Simulation summary

KLuP2S6 (Fdd2, orthorhombic) by HSE06 -> theoretical electronic band gap 4.1 eV
InSnCl3 (P63mc) by r2SCAN -> theoretical electronic band gap 3.1 eV
Ba2GaTaO6 (R-3m, rhombohedral) by r2SCAN -> volumetric mass density 7.43 g/cm3, cohesive energy of the solid 6.16 eV/atom
CaP2N4 (I-4) by r2SCAN -> mean atomic volume 12 Å^3/atom
FeNiSi2 (P21, monoclinic) by PBE -> net spin moment 0.0 Bohr magnetons per atom
NdSmMg2Ag4 (P4/mmm, tetragonal) by PBE (remark: 4f moments left out) -> net spin moment 0.0 Bohr magnetons per atom
Rb2SrCaF6 (Fm-3m) by PBE -> mean atomic volume 20 Å^3/atom
RbCr5Te8 (C2/m, monoclinic) by r2SCAN -> largest atomic magnetic moment 3.22 μ_B, saturation magnetization 0.45 T, magnitude of the spin polarisation of the Fermi-level density of states 99 %, magnetic energy difference ΔE = E_other − EFM (lowest-energy other order) 12 meV per magnetic atom
orthorhombic barium vanadium sulfide (Cmc21, orthorhombic) by r2SCAN -> theoretical minimum vertical gap between the valence and conduction bands 0.70 eV
CrPt3 (Pm-3n, cubic) by PBE -> mean atomic volume 16 Å^3/atom [observed: CrPt3 (Pm-3m): volume = 14.52 Å³/atom (diffraction)]
pyrochlore yttrium dititanate (Fd-3m, cubic) by r2SCANh -> mean atomic volume 12 Å^3/atom [observed: volume = 11.70 Å³/atom (293 K, diffraction)]
CaNi2Si (P63/mmc) by PBE -> B0 81 GPa
ScZrSn4 (I41md, tetragonal) by r2SCAN -> theoretical electronic band gap 0.0 eV
NaAg2BiF6 (P21/c, monoclinic) by HSE06 -> theoretical electronic band gap 5.1 eV
titanium sesquisulfide (R-3, rhombohedral) by r2SCAN (remark: the magnetic order is undecided) -> net spin moment 0.1 Bohr magnetons per atom
Cs3CuCoO5 (C2/m, monoclinic) by PBEsol -> volumetric mass density 4.37 g/cm3
TiOS (P4/nmm) by r2SCAN+rVV10 -> net spin moment 0.0 Bohr magnetons per atom
Ca7Zr3Sb2O18 (P1, triclinic) by HSE06 -> theoretical electronic band gap 5.2 eV
MnCoNi2 (P4/mmm, tetragonal) by r2SCAN -> net spin moment 1.7 Bohr magnetons per atom
GaGeAsSe (P-3m1, trigonal) by r2SCAN+rVV10 -> mean atomic volume 24 Å^3/atom
Tl5Nb2S4Br9 (Immm, orthorhombic) by HSE06 -> theoretical electronic band gap 2.6 eV
YAl (Pm-3m) by derived from the RPA on formation and cohesion (on PBEsol's orbitals) -> −ΔHf per unit mass (RPA) 0.784 kJ/g
K2Sr2NF3 (R-3m, rhombohedral) by an optimally tuned hybrid with spin-orbit coupling -> theoretical electronic band gap 3.1 eV
RaZnBi2 (I4/mmm, tetragonal) by r2SCAN+rVV10 -> volumetric mass density 8.81 g/cm3, formation energy with respect to competing phases 5 meV/atom, cohesive energy of the solid 2.66 eV/atom, density of states at the Fermi level 0.17 per eV per atom
Lu3Zn2P3S2 (R3m, rhombohedral) by HSE06 -> theoretical electronic band gap 0.9 eV
CaF2 (Pnma) by HSE06 -> theoretical minimum vertical gap between the valence and conduction bands 9.83 eV, volumetric mass density 3.44 g/cm3, formation energy with respect to competing phases 53 meV/atom [observed: CaF2 (Fm-3m): smallest direct gap = 12.1 eV (far-UV reflectance); CaF2 (fluorite, Fm-3m): density = 3.2 g/cm³ (specific gravity)]
BiRuTcO6 (P-31c, trigonal) by r2SCAN -> formation energy -1.4 eV/atom
K4Co2Ta2O11 (R-3m, rhombohedral) by r2SCAN+U -> mean atomic volume 14 Å^3/atom
Pb3O4 (P-1) by r2SCAN+rVV10 -> mean atomic volume 18 Å^3/atom [observed: Pb3O4 (Pbam): volume = 18.21 Å³/atom (240 K, diffraction)]
Mn5O8 (R-3m, rhombohedral), double counting: following, kelvin: 600 by PBEsol+DMFT at 600 K, paramagnetic -> PM-state E_gap (DMFT) 2.5 eV, largest screened local moment along one axis from paramagnetic DMFT 4.8 μ_B, largest instantaneous local magnetic moment along one axis from DMFT 4.81 μ_B
NaLuSi2O4(OH)4 (P1, triclinic) by r2SCAN+rVV10 -> theoretical minimum vertical gap between the valence and conduction bands 6.04 eV
Mn3O2F2 (C2/m, monoclinic) by r2SCAN+U -> theoretical minimum vertical gap between the valence and conduction bands 1.00 eV